First-principles data

Cr2Ru3Al [P4/mmm] by BEEF-vdW (remark: doubtful: it includes the strain energy of another functional's geometry) => energy of formation -0.15 eV/atom
B2 MgY [Pm-3m] by DFT (LDA) => energy of formation -0.10 eV/atom; vs experimental value: formation enthalpy -25.2 kJ/mol (powder)
LiNbSe3 [R-3] by DFT (PBEsol) => energy of formation -0.81 eV/atom
Ba₂SrCaTe₄ [P2/m, monoclinic] by WC => energy of formation -1.76 eV/atom
InScN2 [P3m1] by N12 => energy of formation -0.62 eV/atom
MnFe [P6̄m2, hexagonal], P-6m2 order with 64% unlike pairs by rev-vdW-DF2 (remark: doubtful: it includes the strain energy of another functional's geometry) => energy of formation 0.47 eV/atom
Sr2In6Ge [P-3m1] by hybrid DFT (HSE06) => energy of formation -0.30 eV/atom
Pt₅AlGe [P4/mmm, tetragonal] by hybrid DFT (HSE06) => energy of formation -0.73 eV/atom
Hf₄ZrS₉Se [P3m1, trigonal] by r2SCAN+D3(BJ) => energy of formation -1.85 eV/atom
YTi₂Al₄ [I4/mmm, tetragonal] by MACE-MPA-0 (machine-learned potential) => energy of formation -0.44 eV/atom
CuCoAl [P6̄2m, hexagonal] by DFT (PBEsol) => energy of formation -0.14 eV/atom
Ca₂Cu₂PAs [P6̄m2, hexagonal] by DFT (LDA) => energy of formation -0.90 eV/atom
MoNbCo₂Si₄ [P4̄m2, tetragonal] by DFT (r2SCAN) => energy of formation -0.17 eV/atom
Ba₂Pt₂Pd₂P₃ [I4̄m2, tetragonal] by OFR2 => energy of formation -0.91 eV/atom
PtB [R3̄m, rhombohedral] by DFT (r2SCAN) (remark: doubtful: it includes the strain energy of another functional's geometry) => energy of formation -0.20 eV/atom
HfZr₃Co₄Fe₄In₄ [P4̄3m, cubic] by mBEEF (remark: doubtful: it includes the strain energy of another functional's geometry) => energy of formation -0.21 eV/atom
Bi2CN2O2 [P63/mmc] by hybrid DFT (HSE06) (remark: doubtful: it includes the strain energy of another functional's geometry) => energy of formation -0.42 eV/atom
TiCoPtAl [F4̄3m, cubic] by PET-OMat-S (machine-learned potential) => energy of formation -0.78 eV/atom
La₂GeBr₂ [R3̄m, rhombohedral] by rVV10 => energy of formation -1.67 eV/atom
Hf₃Cr₂In₃ [Immm, orthorhombic], spins ferromagnetic by mBEEF (remark: doubtful: it includes the strain energy of another functional's geometry) => energy of formation -0.02 eV/atom
Sc5In3 [Cmmm] by DFT (PBEsol) => energy of formation -0.39 eV/atom
AgCu₈ [R3̄, rhombohedral] by DFT (PBEsol) => energy of formation 0.05 eV/atom
Fe₂InSi [P4/mmm, tetragonal], spins ferromagnetic by hybrid DFT (HSE06) (remark: doubtful: it includes the strain energy of another functional's geometry) => energy of formation 0.35 eV/atom
MgPd₂Zn [Fm3̄m, cubic] by DFT (r2SCAN) => energy of formation -0.66 eV/atom